DFT results

Q: What does r2SCAN+D3(BJ)-ATM give for the Mg-Y-Rh-Pd compound Mg₃Y₃RhPd₂ (P-62m)?
A: The formation energy from the elements is -0.68 eV per atom.

Task: estimate the PBEsol result for ordered In₀.₅Ga₀.₁₂₅Al₀.₃₇₅Sb (Cm).
Answer: formation energy from the elements -0.09 eV per atom

As measured, CsPbI3 (Pnma) has a formation enthalpy of -538.9 kJ/mol (solution calorimetry in DMSO).
Task: estimate the PBEsol result for γ-CsPbI3 (Pnma).
Answer: formation energy from the elements -1.21 eV per atom

Q: What does r2SCAN give for beta-Co2As2O7 (C2/m)?
A: The formation energy from the elements is -1.27 eV per atom.

Q: What does r2SCAN+D3(BJ)-ATM give for MgBiO3 (R-3)?
A: The formation energy from the elements is -1.79 eV per atom.

Q: What does PBEsol give for the Hf-Nb-Pt compound HfNbPt₁₄ (Cmmm)?
A: The formation energy from the elements is -0.47 eV per atom.

Q: What does PBEsol give for Al₃CoHfNi₂Zr₂ (Amm2)?
A: The formation energy from the elements is -0.62 eV per atom.

Q: What does MACE-MPA-0 (machine-learned potential) give for AlMoPtTiW₄ (Pm)?
A: The formation energy from the elements is -0.18 eV per atom.

Task: estimate the PBEsol result for the Ba-Pd-In compound Ba₃Pd₇In₂ (C2/m) (remark: doubtful: it relaxed to a cell whose proportions differ from the given one's by over 8%).
Answer: formation energy from the elements -0.59 eV per atom

Q: What does r2SCAN give for the Y-Co-Cu compound Y₆CoCu₅ (Immm)?
A: The formation energy from the elements is -0.19 eV per atom.

Task: estimate the PBEsol result for the Sc-Hf-Ti compound ScHfTi₆ (Amm2).
Answer: formation energy from the elements 0.04 eV per atom

Q: What does PBEsol give for the Ca-Zn-Al compound CaZn₂Al₂ (I4/mmm)?
A: The formation energy from the elements is -0.30 eV per atom.

Q: What does PET-OMat-S (machine-learned potential) give for ordered In₀.₁₂₅Ga₀.₈₇₅ (I4/mmm) (remark: doubtful: it relaxed to a cell whose proportions differ from the given one's by over 8%)?
A: The formation energy from the elements is 0.04 eV per atom.

Task: estimate the HSE06 result for TaTcIrAl (F-43m) (remark: doubtful: it includes the strain energy of another functional's geometry).
Answer: formation energy from the elements -0.98 eV per atom

Task: estimate the PET-OMat-S (machine-learned potential) result for CaNi4Si2 (I4/mcm).
Answer: formation energy from the elements -0.52 eV per atom

Task: estimate the r2SCAN+rVV10 result for a two-dimensional crystal of ordered W₀.₄Mo₀.₆SSe (Cm) (1 layer).
Answer: formation energy from the elements -0.80 eV per atom